Simulation summary

DFT (r2SCAN) predicts that rhombohedral ZrMo2N3 (space group No. 155) has a phonon-limited basal-plane resistivity at 300 K of 45.33 μΩ-cm, a c-axis resistivity due to electron-phonon scattering at 300 K of 284.0 μΩ-cm, an electron-phonon coupling parameter of 0.621 and an electronic MFP λ_e (T = 300 K) of 2.777 nm.
DFT (PBEsol) predicts that trigonal AuNiSb2 (space group No. 164) has an electronic density of states near the Fermi level (within about 0.2 eV) of 0.424 states/eV per atom, an average v_F of 7.038 10⁵ m/s, a G_VRH of 30.88 GPa, a VRH-averaged elastic modulus E of 84.73 GPa, an elastic stiffness c11 of 155.2 GPa and an elastic stiffness c12 of 95.99 GPa.
DFT (r2SCAN) gives monoclinic Fr3HBrCl (space group No. 12) an average bond length from Cl to its 6 closest atoms of 3.595 Å and an average bond length from Br to its 6 closest atoms of 3.663 Å.
DFT-LDA gives cubic Al3Au4Sn (space group No. 229) an electronic density of states near the Fermi level (within about 0.2 eV) of 0.400 states/eV per atom.
PET-OMAD-S (machine-learned potential) predicts that trigonal ZrVMo (space group No. 156) (remark: without LO-TO splitting) has a top zone-centre optical mode of 215 cm^-1.
GAM gives orthorhombic SrPb4S5 (space group No. 71) an orientationally averaged effective hole mass (harmonic average) of 0.299 mₑ.
DFT (PBEsol) predicts that Ru2Pd4NiPtGe4 (space group I-42m) has a S-wave velocity of the polycrystalline material of 1.752 km s⁻¹ and an elastic Debye temperature θ_D of 241.0 K.
hybrid DFT (HSE06) predicts that AlB2-type CaSi2 (remark: without LO-TO splitting) has a top zone-centre optical mode of 453 cm^-1. In the lab, CaSi2 (layered Zintl phase, R-3m) shows a highest zone-centre phonon of 415 cm⁻¹ (powder, Raman spectroscopy).
MS-PBEl gives rhombohedral Na4CaSb2 (space group No. 166) a V/N of 29.7 Å³/atom.
WC predicts that Na2YBiTe4 (space group P2/m) (remark: doubtful) has an orientationally averaged effective hole mass (harmonic average) of 0.483 mₑ.
DFT (PBEsol) predicts that β-TaNO (under biaxial strain of -1% in the (001) plane) has a total energy per atom referenced to zero strain of 3.753 meV atom⁻¹ and a mean in-plane normal stress in the tension-positive convention of -5.748 GPa.
r²SCAN+rVV10 gives cubic ScRuNiIn (space group No. 216) an electronic density of states near the Fermi level (within about 0.2 eV) of 0.321 states/eV per atom and an average v_F of 3.830 10⁵ m/s.
DD-RSH-CAM gives hexagonal La2S2HF (space group No. 187) a calculated band gap E_g of 3.26 eV.
DFT (r2SCAN) gives orthorhombic Cu3NbSe2Te2 (space group No. 35) an elastic Debye temperature θ_D of 227.7 K.
DFT (PBEsol) predicts that Hf3TiCN3 (space group Pmm2) (on the lattice of Hf3ZrCN3) has a ⟨d_NN⟩ of 2.240 Å and a mean distance d_avg of the 6 nearest atoms from the Ti site of 2.260 Å.
PET-OMat-S (machine-learned potential) predicts that orthorhombic WRu3N4 (space group No. 35) has a formation energy from the elements of 0.30 eV/atom.